DFT results

formula; symmetry; case; functional; remark; result; experiment
Ag6InSr2; P-3m1; -; DFT-r2SCAN; -; "density ρ 7.46 g/cc; formation energy ΔE_cp relative to the most competing phases 37 meV/atom; cohesive energy E_c 2.81 eV per atom; total density of states (TDOS) at E_F 0.42 per eV per atom"; -
Ba3O2; I41md; (310) face; DFT-r2SCAN; perhaps lowered by a distortion; specific surface energy 0.27 J/m^2; -
ordered CaTe0.25S0.75; Pm-3m; -; DFT-r2SCAN; -; bulk modulus 53 GPa; -
ordered AgInTe1.5S0.5; C2; -; r2SCAN+rVV10; no self-trapped carrier was found; hole self-trapping energy 0.00 eV; -
AlB2BiO6; C2; -; DFT-r2SCAN; -; mean atomic volume 13.5 Å³/atom; -
Th2S3-type titanium sesquioxide; -; -; DFT-HSE06; -; "computed minimum direct band gap 1.01 eV; density ρ 5.37 g/cc; formation energy ΔE_cp relative to the most competing phases 81 meV/atom"; Ti2O3 (hexagonal, R-3c): density 4.6 g/cm³ (theoretical density)
Sr2GeSe4; Ama2; -; DD-r2SCANH with spin-orbit coupling; -; computed E_g 3.17 eV; band gap 2.0 eV (optical)
Sc6TeSe5; C2/m; -; DFT-r2SCAN; -; mean atomic volume 21.2 Å³/atom; -
Cu2MgO3; Pmmn; (001) face; DFT-r2SCAN; -; r2SCAN molecular adsorption energy of H2O -0.82 eV; -
Ga2Se5; Cc; -; DFT-HSE06; -; computed E_g 2.14 eV; -
Ba7MgO16Sr8; C2/m; no spin; r2SCAN0; -; computed E_g 4.93 eV; -
Ni5Si3Th; Pnma; (100) face; the study of adsorption in HSE06 (starting from r2SCAN's structures); -; "hydrogen adsorption energy calculated with the HSE06 hybrid functional -0.79 eV; adsorption energy E_ads of CO calculated with the HSE06 hybrid functional -1.711 eV; HSE06-calculated ΔE_H* − ΔE_CO* 0.92 eV"; -
CdGaSbS; Pca21; -; HSE06+D3; -; "computed minimum direct band gap 1.55 eV; computed band gap with SOC 1.42 eV; density ρ 5.39 g/cc; formation energy ΔE_cp relative to the most competing phases 28 meV/atom"; -
Cu8Si; I4/mmm; -; DFT-r2SCAN; -; ΔH_f -0.03 eV per atom; -
DyPdPb; P-62m; -; DFT-r2SCAN; -; ΔH_f -0.82 eV per atom; -
AgCa12O32V7; P1; -; DFT-r2SCAN; -; ΔH_f -2.85 eV per atom; -
N5Sc6; C2/m; -; DFT (LDA); -; "density ρ 4.29 g/cc; formation energy ΔE_cp relative to the most competing phases -22 meV/atom; total density of states (TDOS) at E_F 0.20 per eV per atom"; -
B2Rh2Sr; Fddd; nitrogen interstitial; DFT-r2SCAN; -; "binding energy for single-N insertion 0.42 eV; volume occupied by a single inserted N atom 6.9 Å3; net cell magnetic moment change ΔM for one added N atom 0.00 Bohr magnetons"; -
AuBiO8W2; C2/m; -; r2SCAN+rVV10; -; electron effective mass m* 1.86 m0; -
Br3Ca3Sb; Pm-3m; (100) face; r2SCAN+rVV10; -; specific surface energy 0.39 J/m^2; -
CGaZr3; Cmcm; (150) face; DFT-PBEsol; -; vacuum work function 3.55 eV; -
ordered CdSiAs0.5P1.5; C2; -; an optimally tuned hybrid (PBE-based, with a spin-orbit correction); -; computed E_g,dir − E_g,fund (OT hybrid functional) 0.00 eV; -
FePW; Pnma; -; DFT-PBEsol; -; mean atomic volume 11.8 Å³/atom; -
Rh48SiW23; Pm; -; DFT-PBEsol; -; mean atomic volume 14.1 Å³/atom; -